We ran r²SCAN+rVV10 on KN3O3Pa2Th (#12) and found that its magnetization M is 0.00 μB/atom.

When Ac2AlFeO6 (#148) is calculated with HSE06, the calculated band gap is 3.61 eV.

When Nb2O5 (P42/m) is calculated with BEEF-vdW, the ρ_calc is 4.53 g/cm³ and the energy relative to competing phases is 82 meV atom⁻¹. When Nb2O5 (phase not stated) is measured, the density is 4.47 g/cm³.

When Cu8GdMg3Se12Si3Te4V (#6) is calculated with r2SCAN, the V/N is 23.4 Å³ per atom.

We ran r²SCAN+U on CuNbO3 (P-1) and found that its V/N is 13.5 Å³ per atom. As measured, CuNbO3 (C2/m) has a volume of 13.54 Å³/atom (diffraction).

When the (100) surface of Nb4O (I4/mmm) is calculated with r2SCAN, the surface energy γ is 1.97 J/m².

We ran r2SCAN on a (100)-oriented NbO4Rh surface (#109) and found that its surface energy γ is 1.06 J/m².

We ran a learned potential, harmonic, on a structure that the potential relaxed and DFT didn't on Ge3Se4Br4 (P-4m2) and found that its lowest zone-center optical phonon frequency (MLIP, imaginary shown as negative) is -6 cm-1, its highest zone-centre mode wavenumber from an ML force field neglecting LO/TO splitting is 351 cm-1, its phonon ω_min over cell-doubling q (ML potential, < 0 if imaginary) is 7 cm-1 and its maximum phonon frequency (machine-learning potential) is 351 cm-1.

We ran r2SCAN on the (2-1-12) surface of LiPt5Cu3 (P-31m) and found that its workfunction is 5.10 eV.

When AgFO2Ti (#46) is calculated with DD-RSH-CAM with spin-orbit coupling, the calculated energy by which the lowest direct gap exceeds the band gap with the DD-RSH-CAM functional is 0.12 eV.

We ran DD-r²SCANH with spin-orbit coupling on Rb5Li4CuMg2Zn3TeS9 (P1) and found that its calculated band gap is 4.12 eV.

When CaDyOs2Si2 (#129) is calculated with r2SCAN, the ρ_calc is 8.97 g/cm³, the energy relative to competing phases is 45 meV atom⁻¹ and the electronic DOS g(EF) is 0.64 per eV per atom.

We ran r²SCAN+rVV10 on a (10-10)-oriented SSeW surface (#159) and found that its surface energy γ is 1.84 J/m².

We ran r2SCAN on K5BaPd9Se12 (Fmm2) and found that its V/N is 25.8 Å³ per atom.

We ran r2SCAN on Ti4WC5 (P63/mmc) and found that its ρ_calc is 7.14 g/cm³, its energy relative to competing phases is 6 meV atom⁻¹, its cohesive energy per atom is 7.32 eV per atom and its electronic DOS g(EF) is 0.11 per eV per atom.

We ran r2SCAN on Cd2SeTe (#160) and found that its V/N is 32.0 Å³ per atom.

We ran HSE06 with spin-orbit coupling on Al7In3Sb10 (#21) and found that its calculated band gap is 1.40 eV.

When the (210) surface of CdZnTe2 (Pna21) is calculated with r²SCAN+rVV10, the surface energy γ is 0.37 J/m².

We ran r2SCAN on As3Cs20F8ReS16 (#38) and found that its calculated band gap is 0.94 eV.

When a (211)-oriented MgPt2Sn3 surface (#224) is calculated with r2SCAN, the surface energy γ is 1.06 J/m².

We ran r2SCAN on a (010)-oriented Ni4SnY surface (#65) (non-spin-polarized) and found that its surface energy γ is 1.47 J/m².

We ran r²SCAN+rVV10 on CsTeO2F (P21/c) and found that its self-trapping energy EST of a hole is 0.97 eV and its self-trapped hole level depth is 2.42 eV.

We ran PBEsol on Ir2Nb3Pt6W (#25) and found that its magnetization M is 0.00 μB/atom.

We ran r2SCAN on Rb2Na3Lu5O10 (R-3m) and found that its total (electronic + ionic) dielectric constant ε0 for screening of a point charge is 13.4.

When InZr2 (#194) is calculated with r2SCAN, the ΔEf is -0.34 eV per atom.

We ran r2SCAN on F6MgZr (#148) and found that its ρ_calc is 3.12 g/cm³, its energy relative to competing phases is -3 meV atom⁻¹ and its cohesive energy per atom is 5.55 eV per atom.

When a substitutional boron impurity at the silicon site in Bi2O7Si2 (#12) is calculated with the study of a defect (r²SCAN, against HSE06's band edges, with one trapped carrier's self-interaction removed), the dopant formation energy ΔEf at EF = E_VBM + Eg/2 is 0.68 eV.

When O5V2 (#151) is calculated with r2SCAN, the ΔEf is -2.44 eV per atom. When O5V2 (Pmmn) is measured, the formation enthalpy is -373 kcal/mol, or -2.311 eV/atom (298 K).

When Hf4Se7Te (#156) is calculated with r²SCAN+rVV10, the magnetization M is 0.00 μB/atom.

We ran r2SCAN on Ir6In2B3Sb (P-62m) and found that its magnetization M is 0.00 μB/atom.

We ran HSE06, as a correction to r²SCAN+rVV10 on a (20-1)-oriented BF7Hg2 surface (#12) (remark: the crystal distorts in a learned potential) and found that its HSE06 ionisation potential (IP) is 10.60 eV and its electron affinity χ of the lowest-energy surface calculated with HSE06 is 6.61 eV.

When Cr3MgSe4 (#139) is calculated with r2SCAN, the ρ_calc is 5.35 g/cm³, the energy relative to competing phases is 38 meV atom⁻¹, the cohesive energy per atom is 3.66 eV per atom and the electronic DOS g(EF) is 0.29 per eV per atom.